Computed values

Compound  Space group  System  Theory  Remark  Static dielectric constant κ  expt.
monoclinic Mg2Cd2STe3  Cm, #8  (001) biaxial strain, ε = -3.6%  PBEsol  doubtful  9.4  -
orthorhombic strontium hafnate  Cmcm, #63  -  r2SCAN+D3(BJ)-ATM  -  22.6  SrHfO3 (Pnma): static permittivity 31 (ceramic, at 1 MHz)
tetragonal Na2CsNbO4  I-42m, #121  (001) biaxial strain, ε = -1%  r²SCAN  -  6.3  -
CaNb2O6  C2/m  +0.5% biaxial strain in the (001) plane  r²SCAN  -  15.5  unstrained CaNb2O6 (Pbcn): static permittivity 22.8 (298 K, component 11, at 5-500 kHz)
monoclinic KAsF4  C2, #5  (001) biaxial strain, ε = +0.75%  PBEsol  -  7.2  -
tetragonal perovskite PTO  -  +1.5% [001]/[100] shear strain  PBEsol  doubtful: two programs disagree under PBEsol  61.3  unstrained PbTiO3 (tetragonal perovskite, P4mm): static permittivity 200 (298 K)
CaV2O6  C2/m  -3% biaxial strain in the (001) plane  r²SCAN  -  10.0  unstrained CaV2O6 (C2/m): static permittivity 10.2 (powder, microwave dielectric measurement)
Sr2GaBiO6  C2/m  -  r²SCAN  doubtful  20.8  -